Computed values

3R-molybdenum disulfide, [11-20], [0001] shear strain component = +2.25% by rev-vdW-DF2 (remark: doubtful) => effective mass of electrons 0.65 mₑ [expt.: MoS2 (P63/mmc): electron mass = 0.85 m_e (approximate, electron-doped surface layer, density of order 1e13 cm-2, ARPES)]
W₂HfSi₂C₅ in R3m, rhombohedral by PET-OMAD-S (machine-learned potential) => C44 36.87 GPa, Poisson's ratio (Voigt–Reuss–Hill average) 0.358, longitudinal wave velocity of the polycrystalline aggregate 5.758 km/s, vt (polycrystal) 2.709 km/s, elastic Debye temperature θD 392.9 K
Fe4CoGe2 in R-3m by BEEF-vdW => density of states within about 0.2 eV of the Fermi energy 0.513 states/eV per atom, electron spin polarization in an energy window around EF 16.40 %, maximum site-projected spin moment 2.333 μB
PbCs₂Si in Cmcm, orthorhombic by r2SCAN => density of states within about 0.2 eV of the Fermi energy 0.667 states/eV per atom
ZnPt₃V₂ in P4/mmm, tetragonal, -0.8% equibiaxial strain in (110) by rMS-RPBEl => density of states within about 0.2 eV of the Fermi energy 0.564 states/eV per atom
Pd₂B in Pnnm, orthorhombic by r2SCAN => a-axis length 4.719 Å, unit-cell edge length b 5.134 Å, cell length c 3.154 Å, density 9.721 g cm⁻³, mean NN distance 2.112 Å, minimum distance from B to its nearest neighbors 2.112 Å [expt.: a = 4.692, b = 5.127, c = 3.11 Å (diffraction, on the paper's own axes), density = 9.93 g/cm³ (orthorhombic, theoretical density)]
CuMnZr₂ in Immm, orthorhombic, +1.5% equibiaxial strain in (001) by MACE-MPA-0 (machine-learned potential) => atomic volume 17 Å³ per atom
RuBaO₄ in I4₁/a, tetragonal, at the lattice parameters of CaRuO₄ by MS1 => net spin moment 0.3 μ_B/atom
W₂Nb₄Si₃Ge in Cm, monoclinic by PET-MAD-S 1.6 (machine-learned potential) => arithmetic mean of the Voigt and Reuss shear moduli 108.7 GPa, VRH Young's modulus 274.8 GPa, highest zone-center phonon frequency of the computed cell 437.8 cm^-1, E − E(Amm2 ordering) 0.404 meV atom⁻¹, Poisson's ratio (Voigt–Reuss–Hill average) 0.264, longitudinal wave velocity of the polycrystalline aggregate 5.926 km/s
Al₂NiCo in P4/mmm, tetragonal by r2SCAN (remark: without LO-TO splitting) => highest optical phonon frequency at Γ 395 cm^-1
SnZn₇ in Fm-3m, cubic by r2SCAN => density of states within about 0.2 eV of the Fermi energy 0.288 states/eV per atom
Fe₆W₂SiGe₃ in I4mm, tetragonal, -2.4% equibiaxial strain in (001) by r2SCAN => density of states within about 0.4 eV of the Fermi energy 0.575 states/eV per atom, energy difference ΔE with respect to the unstrained lattice 19.90 meV atom⁻¹, average in-plane normal stress (+ tensile, − compressive) -11.53 GPa
Sc₃Sb₂Te in C2/m, monoclinic, Immm ordering by r2SCAN => atomic volume 26 Å³ per atom
CuSi in F-43m by PBEsol => atomic volume 18 Å³ per atom
Pb₆S₂SeTe₃ in C2/m, monoclinic, +0.75% equibiaxial strain in (001) by PBEsol => photon energy at which the absorption coefficient reaches 10 μm⁻¹ 1.236 eV, 589 nm reflectivity 66.95 %, refractive index at 589 nm 6.132, optical extinction coefficient at a wavelength of 589 nm 4.833, refractive index at 193 nm 1.301, optical extinction coefficient at a wavelength of 193 nm 1.509
Al₄GaSb₂As₃ in I-4m2, tetragonal by r²SCAN+D3(BJ) => theoretical min. direct gap 1.042 eV